1. cubic zirconium(IV) oxide, pressure: 12 GPa: LDA atomic volume 10 Å³/atom; vs experimental value: ZrO2 (Fm-3m) at ambient pressure: volume 11.34 Å³/atom (diffraction)